Ti3Sr2BaO9 (P-3m1) by HSE -> computed smallest direct gap 3.416 eV
GeSiO4 (C222_1), biaxially strained by +1% in the (010) plane, cell otherwise fixed by GGA-PBEsol -> computed band gap 4.33 eV
NiZr3Ge3 (C2/m) by GGA-PBE -> volume 17.6 Å³/atom
RuZrPb2O6 (Fm-3m) by WC -> density of states within about 0.2 eV of the Fermi level 0.297 states/eV per atom, spin polarisation near the Fermi level -85.16 %, largest spin moment on one atom 1.328 μB
AuCuO4Br2, sheet by LDA+U -> electron effective mass 1.30 m_e
VNb2CN2 (I4mm) by LDA (VWN) -> magnetic moment 0.00 μB/atom
barium hafnium sulfide (P3m1) by WC -> hole mass (harmonic mean over directions) 0.856 m_e
CsPbF3 (Amm2) by GGA-PBEsol (remark: doubtful: it includes the strain energy of another functional's geometry) -> energy relative to the Pm-3m structure -5.79 meV/atom
ScGe2TaO6 (Fm-3m) by AM05 -> electron effective mass 0.28 m_e
SrCaTi2O6 (I4mm) by r²SCAN -> computed band gap 2.58 eV
simple cubic silicon, 5 GPa by GGA-PBEsol -> volume 15.2 Å³/atom [lab value: Si (Fd-3m) at ambient pressure: volume 20.02 Å³/atom (diffraction)]
Zn4NaSb2 (R-3m) by r²SCAN (remark: doubtful) -> density of states within about 0.2 eV of the Fermi level 0.270 states/eV per atom
SnZnAc2 (Fm-3m), under biaxial strain of +1% in the (001) plane by LDA -> density of states within about 0.2 eV of the Fermi level 0.874 states/eV per atom, mean Fermi velocity 3.615 10⁵ m/s, energy relative to the unstrained cell 0.901 meV/atom, mean in-plane stress, positive in tension 0.517 GPa
NbZrHfN3 (P3m1), under biaxial strain of +1.6% in the (0001) plane by PET-OMat-S (machine-learned potential) -> volume 11.8 Å³/atom
orthorhombic silicon diselenide, under biaxial strain of -1.5% in the (001) plane by r2SCAN+D3(BJ) -> hole mass (harmonic mean over directions) 1.200 m_e, energy relative to the unstrained cell 1.218 meV/atom, mean in-plane stress, positive in tension -0.439 GPa
V2TiHfO8 (Imm2), under biaxial strain of -0.8% in the (001) plane by PET-OMat-S (machine-learned potential) -> energy relative to the unstrained cell 1.468 meV/atom, mean in-plane stress, positive in tension -2.774 GPa
SnInAu (Amm2), +2% [001] uniaxial strain by r²SCAN -> density of states within about 0.4 eV of the Fermi level 0.355 states/eV per atom, energy relative to the unstrained cell 1.387 meV/atom, uniaxial stress, positive in tension 1.062 GPa
AlIn3N2As2 (Pm) by PBE+D3(BJ) -> density of states within about 0.2 eV of the Fermi level 0.133 states/eV per atom
Zn2GeSiN4 (P2_1), under biaxial strain of +3% in the (100) plane by PBE+D3 -> computed band gap 2.27 eV
Si6GeSn5 (Cm) by SCAN -> computed smallest direct gap 0.282 eV
Sn2Ge2SSe3 (R-3m), +2.4% biaxial strain in the (0001) plane by LDA -> computed band gap 0.00 eV
WMoS2Se2 (Pm) by GFN1-xTB (tight binding) -> volume 18.0 Å³/atom
Pb3Y (Pm-3m) by GGA-PBEsol (remark: doubtful) -> density of states within about 0.2 eV of the Fermi level 0.538 states/eV per atom, mean Fermi velocity 6.070 10⁵ m/s
Fe2MoB4 (Immm) by LDA -> density of states within about 0.2 eV of the Fermi level 0.571 states/eV per atom, spin polarisation near the Fermi level -62.83 %, largest spin moment on one atom 0.710 μB
CoNaP2O7 (C2) by r²SCAN -> magnetic moment 0.00 μB/atom
ZnMgSe2 (R3m) by GGA-PBEsol -> elastic constant C13 35.93 GPa, elastic constant C33 97.29 GPa, elastic constant C44 15.92 GPa
high-temperature Ru2Ge3 by r²SCAN -> lattice constant a 5.740 Å, lattice constant c 9.275 Å, density 9.130 g/cm³, mean distance to the nearest neighbour 2.413 Å [lab value: a = 5.709 Å (tetragonal Ru2Si3 type, x-ray diffraction); Ru2Ge3 (orthorhombic, Pbcn): density 9.23 g/cm³]
GaBi2ScO6 (R-3), biaxially strained by -3% in the (0001) plane, cell otherwise fixed by LDA -> electron effective mass 0.41 m_e
Mg3Se2S (Imm2) by HSE06@PBE -> computed smallest direct gap 3.574 eV
SnCsIBr2 perovskite (P4/mmm), +1% [110] uniaxial strain by GGA-PBE -> energy relative to the unstrained cell 0.259 meV/atom, uniaxial stress, positive in tension 0.197 GPa
AlGa2Sb3 (I-4m2), +0.75% shear deformation between [110] and [001] by GGA-PBE -> energy relative to the unstrained cell 0.188 meV/atom, shear stress 0.270 GPa
Ge2SnC3 (P3m1) by rev-vdW-DF2 -> volume 13.8 Å³/atom